{"formula": "Ta4Nb3", "sg": "P6/mmm, no. 191", "case": "biaxially strained by -3.6% in the (0001) plane", "xc": "PBEsol", "remark": "without LO-TO splitting", "highest-frequency Γ mode without LO–TO splitting [cm^-1]": 375}
{"formula": "titanium arsenide", "sg": "P-6m2, no. 187", "measured": "TiAs (P63/mmc): band gap 0 eV (metallic, no gap)", "xc": "PBEsol", "calculated E_g [eV]": 0.00}
{"formula": "BaMgAu2Sn", "sg": "I-4m2, no. 119", "xc": "HSE06", "calculated E_g [eV]": 0.00}
{"formula": "L12 ScIr3", "sg": "Pm-3m, no. 221", "xc": "HSE06", "cell volume per atom [A^3/atom]": 15.0}
{"formula": "Ba2AgO4", "sg": "I4/mmm, no. 139", "xc": "PBEsol", "C44 [GPa]": 38.38, "Poisson's ratio (Hill)": 0.301, "longitudinal wave speed c_L in a polycrystal [km s⁻¹]": 4.983, "polycrystalline shear wave velocity [km s⁻¹]": 2.657, "Θ_D (elastic) [K]": 352.9}
{"formula": "NiIn2", "sg": "P4/mmm", "xc": "PBEsol", "Θ_D (elastic) [K]": 278.9}
{"formula": "PbSi7C2Ge6", "sg": "Imm2, no. 44", "case": "+1.6% uniaxial strain parallel to [001]", "xc": "LDA", "DOS near E_F (about ±0.4 eV) [states/eV per atom]": 0.219}
{"formula": "Ba2CdIn2O6", "sg": "C2/m", "xc": "PBEsol", "calculated E_g [eV]": 1.11}
{"formula": "Ta4ON", "sg": "I-4m2", "xc": "r2SCAN", "DOS near E_F (about ±0.2 eV) [states/eV per atom]": 0.395, "intraband plasma frequency ω_p (isotropic average) [eV]": 4.839, "ab-plane unscreened plasma frequency [eV]": 5.045, "Drude plasma energy ħω_p along the c axis [eV]": 4.399, "ρ × λ (directional average) [10⁻¹⁶ Ω m²]": 12.36, "basal-plane ρλ [10⁻¹⁶ Ω m²]": 12.02}
{"formula": "TaTiN", "sg": "P31m, no. 157", "xc": "r2SCAN", "cell volume per atom [A^3/atom]": 12.7}
{"formula": "Ba2NaIn", "sg": "Fm-3m, no. 225", "xc": "r2SCAN+D4", "cell volume per atom [A^3/atom]": 41.5}
{"formula": "Ti4InSiN2", "sg": "P-6m2, no. 187", "xc": "PBEsol", "remark": "without LO-TO splitting", "highest-frequency Γ mode without LO–TO splitting [cm^-1]": 602}